SOGGA predicts that CdSiN$_{2}$ [No. 122] (under biaxial strain of +1.2% in the (001) plane) (remark: without LO-TO splitting) has a maximum zone-center phonon frequency (no LO-TO splitting) of 895 cm^-1.
LAK predicts that AlPt$_{5}$ [No. 123] has an average volume per atom of 16 Å^3/atom.
r²SCAN gives SnBi$_{2}$CaO$_{6}$ [No. 146] a static ε$_{r}$ of 34.
PET-MAD-S 1.6 (machine-learned potential) predicts that SnIn$_{2}$S [No. 166] has a bulk modulus of 45 GPa.
rev-vdW-DF2 gives PtPdTe3S [P3m1] a density of electronic states g(E) within roughly 0.2 eV on either side of the Fermi level of 0.522 states/eV per atom.
AM05 gives Li$_{2}$KSb [No. 225] a CBM effective mass of 0.48 mₑ.
r²SCAN predicts that MgNaBN$_{2}$ [No. 119] (-2.25% [001] uniaxial strain) has a frequency of the lowest Γ-point optical mode (negative values denote imaginary frequencies) of 173.9 cm^-1, an average ε$_{∞}$ of 2.919, a static refractive index n(0) averaged over directions of 1.708 and a refractive index difference n$_{e}$ − n$_{o}$ of 0.203.
As measured, ZnGeAs2 (I-42d) at ambient pressure has a volume of 22.40 Å³/atom (diffraction). PBEsol predicts that chalcopyrite zinc germanium arsenide [No. 122] (at 2 GPa) has an average volume per atom of 22 Å^3/atom.
r²SCAN+SOC gives La2MnO2 [I4/mmm] (remark: not the ground state) a density of electronic states g(E) within roughly 0.2 eV on either side of the Fermi level of 0.554 states/eV per atom, a maximum site-projected spin moment of 4.416 μB and a largest magnitude of the atomic orbital moment μ$_{L}$ of 0.004 μB.
HSE06 predicts that Bi$_{3}$Sr$_{6}$IBr$_{2}$ [No. 12] has a theoretical band gap of 1.3 eV.
PBEsol predicts that Al$_{4}$Sr$_{6}$AsP$_{7}$ [No. 1] (remark: doubtful) has an average ε$_{∞}$ of 8.707 and a static refractive index n(0) averaged over directions of 2.951.
PBEsol gives NiWO4 [P2/c] (+2% biaxial strain in the (001) plane) (remark: not the ground state) a net magnetic moment μ of 0.3 Bohr magnetons per atom.
HSE06 predicts that Ga$_{2}$ZrHf [No. 38] has a theoretical band gap of 0.0 eV.
PBEsol predicts that Hg$_{4}$SSe$_{3}$ [No. 160] has an average volume per atom of 28 Å^3/atom.
HSE06 predicts that BeAuAs [No. 186] has a theoretical band gap of 0.0 eV.
HSE06 gives VYN$_{2}$ [No. 194] a theoretical band gap of 0.2 eV.
r²SCAN predicts that Ga$_{3}$In$_{2}$As$_{5}$ [No. 119] has a frequency of the lowest Γ-point optical mode (negative values denote imaginary frequencies) of 48.34 cm^-1, a mean κ$_{lat}$ (T = 300 K) of 17.96 W/mK, a κ$_{lat}$ ⊥ c at room temperature of 20.42 W/mK and a κ$_{l}$,avg (300 K, no isotope scattering) of 18.09 W/mK.
r²SCAN gives beta-lutetium pyrosilicate (under biaxial strain of -1.5% in the (100) plane) a strain energy E$_{s}$ of 3.940 meV per atom and an average in-plane stress (σ$_{xx}$ + σ$_{yy}$)/2 (tensile > 0) of -3.362 GPa.
HSE06 predicts that RbRhO2 [R-3m] has a theoretical band gap of 3.2 eV.
PBEsol gives cesium hexachloroniobate(V) [No. 148] a bulk modulus of 11 GPa.
r²SCAN gives VTaGe [No. 189] a theoretical band gap of 0.0 eV.
TASK gives AlIn$_{5}$P$_{4}$As$_{2}$ [No. 156] (remark: doubtful) a CBM effective mass of 0.13 mₑ.
PBEsol predicts that ZnPt$_{5}$ [No. 12] has a frequency of the lowest Γ-point optical mode (negative values denote imaginary frequencies) of 68.88 cm^-1.
r²SCAN predicts that AgCoSc$_{2}$ [No. 123] has a heat of formation of -0.3 eV per atom.